At the LAK level, orthorhombic MnCoNi₂ in Pmm2 (remark: doubtful: it includes the strain energy of another functional's geometry) shows a ΔEf of -0.03 eV atom⁻¹. According to PBEsol, hexagonal ruthenium mononitride in P6̄2m (same cell size and shape as TaN) has a density of states within about 0.2 eV of the Fermi energy of 1.078 states/eV per atom, a spin polarisation in the vicinity of the Fermi level of 8.09 % and a maximum local spin moment of 0.468 μB. At the PBEsol level, cubic MnGa in Pm3̄m shows a ΔEf of -0.06 eV atom⁻¹. At the rev-vdW-DF2 level, orthorhombic Ti₂NbN₃ in Immm ((001)-plane biaxial strain: +2.25%) shows a density of states within about 0.2 eV of the Fermi energy of 0.442 states/eV per atom. At the GFN1-xTB (tight binding) level, cubic Ga₄SbAs₃ in P4̄3m shows a bulk modulus B0 of 56 GPa. According to LDA, an isolated sheet of YZrCl₂ (both in-plane lattice constants changed by +2.4%) has a density of states within about 0.2 eV of the Fermi energy of 0.952 states/eV per atom. At the PBE level, hexagonal ZrFe₆Ge₆ in P6/mmm (without spin polarization) shows a mean atomic volume of 13.3 Å3/atom. In experiments on ZrFe6Ge6 (P6/mmm), the volume is 13.59 Å³/atom (diffraction). According to PBE, rhombohedral potassium niobium oxide in R3m has a lowest optical-branch frequency at the BZ center (negative for an imaginary mode) of 173.8 1/cm and a relative permittivity εr (electronic contribution, averaged over directions) of 5.125. As measured, KNbO3 (Amm2) has an electronic permittivity of 4.69. At the r2SCAN level, an isolated sheet of gallium(III) iodide (same cell size and shape as InI₃) (remark: without LO-TO splitting) shows a maximum zone-center phonon frequency (no LO-TO splitting) of 186 1/cm. According to PBE, Li4PbSe2I2 in P4/mmm has a length of lattice vector a of 4.709 angstrom, a lattice parameter c of 11.49 angstrom, a theoretical density of 4.215 g/cc, a mean distance to the closest neighbouring atom of 2.700 angstrom, a minimum first-shell coordination distance d_min of I of 3.054 angstrom and a longest center-to-vertex distance in the I coordination polyhedron of 3.330 angstrom. According to rigid-ion Morse (force field), rhombohedral Mg₂TiGeO₆ in R3 (remark: without LO-TO splitting) has a maximum zone-center phonon frequency (no LO-TO splitting) of 831 1/cm. According to PBEsol, tetragonal VTiC₂ in P4/mmm has a bulk modulus B0 of 292 GPa. At the PBE level, tetragonal WRuO₄ in P4̄2₁m shows a ΔEf of -1.57 eV atom⁻¹. According to r2SCAN, RuSi2 in Fm-3m has a mean atomic volume of 15.0 Å3/atom. According to PBE, ScYAl2O6 in P-3m1 has a theoretical minimum direct band gap of 4.122 eV. At the PBE level, tetragonal BaTi₂SnS₆ in P4/mmm shows a length of lattice vector a of 4.805 angstrom, a lattice parameter c of 9.525 angstrom, a theoretical density of 4.109 g/cc, a mean distance to the closest neighbouring atom of 2.579 angstrom, a minimum first-shell coordination distance d_min of S of 2.352 angstrom and a longest center-to-vertex distance in the S coordination polyhedron of 2.410 angstrom.